Ta4NbVN6 (space group P-6) by PET-OMAD-S (machine-learned potential) => V/N 10.9 Å³ per atom
cadmium diphosphide (CdP$_2$) (space group No. 98) by PBE+D3 => V/N 22.4 Å³ per atom; vs experimental value: CdP2 (Pna21): volume 23.07 Å³/atom (diffraction)